Simulation summary

With MEAM (force field), we obtain for orthorhombic Fe-Co compound Fe4Co (Fmmm) (+1.5% [100] uniaxial strain) a volume of 11.6 Å³/atom. With SCAN, we obtain for trigonal S2MoO9 (P-3m1) (remark: doubtful: it includes the strain energy of another functional's geometry) a formation energy of -0.79 eV/atom. With r2SCAN, we obtain for Cu3Au-type AuAg3 (remark: doubtful) a mean Fermi velocity of 11.25 10⁵ m/s. Calculations on hexagonal Ba3BPO3 (P6_3/mmc) ((0001)-plane biaxial strain: +1%) with PBEsol yield a volume of 21.9 Å³/atom. When unstrained Ba3BPO3 (P63/mmc) is measured, the volume is 22.13 Å³/atom (diffraction). Calculations on RuNi (R-3m) (+2% biaxial strain in the (0001) plane) with r2SCAN yield a density of states within about 0.2 eV of the Fermi level of 1.235 states/eV per atom, a mean Fermi velocity of 4.013 10⁵ m/s, an energy relative to the unstrained cell of 16.70 meV/atom and a mean in-plane stress, positive in tension of 10.73 GPa. Calculations on cubic ordered Mo0.5W0.5Co2 (F-43m) with PBEsol yield a density of states within about 0.2 eV of the Fermi level of 1.682 states/eV per atom, a spin polarisation near the Fermi level of -12.04 % and a largest spin moment on one atom of 0.357 μB. With HSE06@PBE, we obtain for trigonal ordered InTe0.25Se0.5S0.25 (P3m1) (ordering with P3m1 symmetry, 12% of pairs unlike) a calculated band gap of 0.73 eV. With revTPSS, we obtain for RuPd (Pm-3m) (remark: doubtful: it includes the strain energy of another functional's geometry) an energy relative to the P4/mmm structure of 255.8 meV/atom. With PBEsol, we obtain for monoclinic ordered Mg0.5Cd0.25Zn0.25O (C2/m) a calculated band gap of 1.85 eV. With PBEsol, we obtain for cubic Sc4CN3 (Pm-3m) a formation energy of -1.60 eV/atom. Calculations on hexagonal manganous sulfide (P6_3/mmc) with LDA (remark: not the ground state) yield a net magnetic moment of 0.93 μB/atom. Calculations on orthorhombic ordered Ta0.5Nb0.5O2 (Cmmm) with CHGNet 0.3.0 (machine-learned potential) yield a lowest optical phonon at the zone centre (negative if imaginary) of 43.60 cm⁻¹.